| crystal | symmetry | case | measured | theory | remark | volume [Å³/atom] |
|---|---|---|---|---|---|---|
| TaNbCo2Ag4 | P-4m2 | - | - | r²SCAN | - | 15.2 |
| BaBiF6 | R-3m | at 8 GPa | - | optB88-vdW | - | 14.9 |
| TaMo | Fd-3m | - | - | HSE | - | 16.5 |
| WGe2 | P6222 | - | - | MS1 | - | 14.9 |
| AlAsO4 | Cmcm | - | AlAsO4 (P3121): volume = 13.61 Å³/atom (173 K, diffraction) | r²SCAN | - | 10.5 |
| C6H18N8O6S2 | P-1 | - | volume = 9.19 Å³/atom (100 K, diffraction) | r2SCAN+D3(BJ) | doubtful: the cell isn't fully relaxed | 8.9 |
| ordered Cd0.2Zn0.8Se0.3S0.1Te0.6 | Pm | - | - | PET-OMAD-S (machine-learned potential) | - | 26.5 |
| Hf2TiCrN4 | Cmmm | - | - | GGA-PBEsol | - | 10.3 |
| C10H18Br2N4Te2Sn | P-1 | - | - | PET-MAD-S 1.6+D3(BJ) (machine-learned potential) | - | 12.1 |
| Cs2TaOBr5 | I4mm | - | - | GGA-PBEsol | - | 33.2 |
| NaAu3HfTe4 | P-43m | +3.6% biaxial strain in the (001) plane | - | r²SCAN | - | 31.9 |
| V4Mn | I4/m | - | - | MACE-MPA-0 (machine-learned potential) | - | 12.7 |
| PtPd6Hg | P4/mmm | - | - | PET-OMat-S (machine-learned potential) | - | 16.0 |
| Mn2Pd3Au3 | Pmmm | - | - | MACE-MPA-0 (machine-learned potential) | - | 16.2 |
| CrAl3 | I4/mmm | - | - | DFT-LDA | - | 13.7 |
| CaIn2Bi2 | P63/mmc | - | - | DFT-LDA | - | 32.5 |
| Ta3Tl2S6 | R32 | - | - | r²SCAN | - | 21.8 |
| L12 Pd3Sn | Pm-3m | -1% biaxial strain in the (001) plane | unstrained Pd3Sn (Pm-3m): volume = 15.61 Å³/atom (diffraction) | DFT-LDA | - | 15.2 |
| Mn6BSi2 | P-62m | no spin | - | rMS-RPBEl | - | 10.2 |
| stannite Cu2HgSnS4 | - | -2% biaxial strain in the (001) plane | - | GGA-PBEsol | - | 20.6 |
| CsTlCu2Br4 | I222 | - | - | PET-MAD-S 1.6+D3(BJ) (machine-learned potential) | - | 32.9 |
| MnRu2In3 | P4/mmm | - | - | DFT-LDA | - | 15.8 |
| WSBr4 | P-1 | - | WSBr4 (P21/c): volume = 29.21 Å³/atom (diffraction) | HSE06+D3 | - | 33.2 |
| Y3MnAl3SiGe | P-6 | no spin | - | GGA-PBEsol | - | 18.7 |